Calculated properties

| Formula | Space group | Theory | Theoretical direct band gap [eV] | measured |
|---|---|---|---|---|
| vacancy-ordered double perovskite rubidium hexachloropalladate | - | HSE06 | 2.29 | - |
| AuSbTe | Pca2₁ | HSE06 | 0.57 | - |
| LiAgSe | P4/nmm | HSE06 | 1.60 | - |
| chalcopyrite copper iron sulfide | - | HSE06 | 1.71 | CuFeS2 (I-42d): smallest direct gap = 0.76 eV (film, spectroscopic ellipsometry) |